Calculated properties

fcc Ni was studied in revPBE, where its single-crystal elastic constant C12 equals 145.3 GPa, its single-crystal elastic constant C44 equals 121.3 GPa and its highest spin moment of any atom equals 0.620 Bohr magnetons. Experimentally, it has a C12 of 147.3 GPa (single crystal, 293 K, adiabatic), a C44 of 118 GPa (fcc, single crystal) and an ordered moment of 0.62 μB (for Ni, neutron scattering).
Within DFT (PBE), Au$_{2}$VCS in No. 187 is found to have a density of electronic states g(E) within roughly 0.2 eV on either side of the Fermi level of 0.806 states/eV per atom.
Within r2SCAN meta-GGA, Zr2HfO6 in I4/mmm (at 6 GPa) is found to have a volume per atom of 10.6 Å3/atom.
Within HSE06@PBE, CaAs$_{2}$O$_{6}$ in No. 162 is found to have a calculated band gap E$_{g}$ of 5.03 eV.
Hg$_{4}$S$_{2}$SeTe in No. 156 (-2% isotropic strain within the (11$\bar{2}$0) plane) was studied in DFT (PBE), where its lattice constant a equals 4.363 Å, its lattice constant c equals 28.35 Å, its density ρ equals 7.467 g/cm³, its nearest-neighbor distance averaged over all atoms equals 2.632 Å, its shortest S–X distance (X in the first shell) equals 2.564 Å and its longest S bond length in the first coordination shell equals 2.666 Å.
Within bond-order (force field), ordered Cd$_{0.8}$Zn$_{0.2}$Te in No. 44 (-1% isotropic strain within the (001) plane) is found to have a strain energy per atom of 1.112 meV/atom and a mean in-plane normal stress in the tension-positive convention of -0.549 GPa.
MgHfTiO5 in Amm2 (-3% biaxial strain in the (100) plane) was studied in DFT (PBEsol), where its longest Ti bond length in the first coordination shell equals 2.122 Å and its lattice strain perpendicular to the (100) planes equals 2.415 %.
wurtzite CdO in No. 186 was studied in DFT (PBE) (remark: doubtful), where its modulus of rigidity (Hill average) equals 18.52 GPa, its Young's modulus (Voigt–Reuss–Hill average) equals 52.11 GPa, its single-crystal elastic constant C11 equals 125.2 GPa, its single-crystal elastic constant C12 equals 89.03 GPa, its single-crystal elastic constant C13 equals 77.82 GPa and its single-crystal elastic constant C33 equals 106.1 GPa.